Calculated properties

We ran r²SCAN on Sn_Al (site 6 of 6) in Al6PAsSb4 (space group P1) (1/24 substitution) (remark: doubtful) and found that its substitution energy is 1.64 eV.
We ran GGA-PBEsol on the (010) surface of Fe2Nb2O7 (space group C2/m) (12.1 Å film) and found that its maximum local spin moment is 3.427 Bohr magnetons.
We ran BLYP on a neutral F vacancy (site 2 of 3) in AgRhF5 (space group C2/c) (28-atom cell, from the pure elements) (remark: doubtful: it includes the strain energy of another functional's geometry) and found that its ΔEf is 2.52 eV.
We ran r²SCAN on VPd6CuAu (space group Cm) (remark: doubtful: it includes the strain energy of another functional's geometry) and found that its formation energy referenced to the C2/m phases of VPd6Au2 and VPd6Cu2 is 0.089 meV per atom.
When Si_Al (6-fold site) in Y3Pd2Al7 (space group R-3m) (doped with 14.3% silicon) is calculated with r²SCAN (remark: doubtful: the average over energy may be far from the value at the Fermi level itself, and can even change the other way), the electronic DOS in a window of about ±0.4 eV centered on the Fermi energy is 0.402 states/eV per atom.
We ran HSE06+BSE on ordered Na0.75Li0.25N3 (space group C2/m) and found that its exciton binding energy (lowest direct state) is 3.163 eV.
When the Pd2Au3Sn2(010) surface (space group C2/m) (thickness t = 8.7 Å) is calculated with r²SCAN (remark: doubtful), the electronic DOS in a window of about ±0.2 eV centered on the Fermi energy is 0.346 states/eV per atom.
When Hf_Pd in L12 Pd3Sn (1/24 substitution) is calculated with r²SCAN, the unit-cell parameter a is 4.026 angstrom, the ⟨d⟩ from the doped site to its 12 NNs is 2.859 angstrom and the change in average atomic volume is 1.306 %.
When the VNi2Al(110) surface (space group P4/mmm) (thickness t = 9.3 Å) is calculated with SG4, the electronic DOS in a window of about ±0.2 eV centered on the Fermi energy is 0.851 states/eV per atom.
When the ordered Hg0.5Zn0.5Te(100) surface (space group Pna21) (thickness t = 11.5 Å) is calculated with HSE, the calculated energy band gap is 1.64 eV.
We ran vdW-DF-C09 on a neutral Cu vacancy (9-fold site) in Cu2HfSe3 (space group P21/m) (24-atom cell, from the pure elements) (remark: doubtful: it includes the strain energy of another functional's geometry) and found that its ΔEf is 0.01 eV.
We ran MACE-MPA-0 (machine-learned potential) on CoNiCu2 (space group R-3m) and found that its B0 is 165 GPa.
We ran rev-vdW-DF2 on neutral Si_i in Y8SiTe3Se3 (space group R-3m) (supercell of 30 atoms) and found that its electronic DOS in a window of about ±0.4 eV centered on the Fermi energy is 0.428 states/eV per atom.
We ran GGA-PBEsol on Zr substituting for Sn in Sr2SnO4 (space group P42/ncm) (1 in 4) and found that its calculated maximum bandgap in the neighbourhood of the Fermi energy is 3.082 eV and its calculated energy separation between the highest filled and lowest empty states is 3.082 eV. In the lab, undoped Sr2SnO4 (Cmce) shows an optical gap of 4.6 eV (roughly, at an unstated temperature, by optical absorption).
We ran HSEsol on Sn_Sb in In2AlP2Sb (space group Cm) (1/5 substitution) (remark: doubtful) and found that its calculated maximum bandgap in the neighbourhood of the Fermi energy is 0.575 eV and its total spin moment per cell is 1 Bohr magnetons.
When Mn_Cu in 2H delafossite CuAlO2 (1/8 substitution) is calculated with r²SCAN, the substitution energy is -0.33 eV.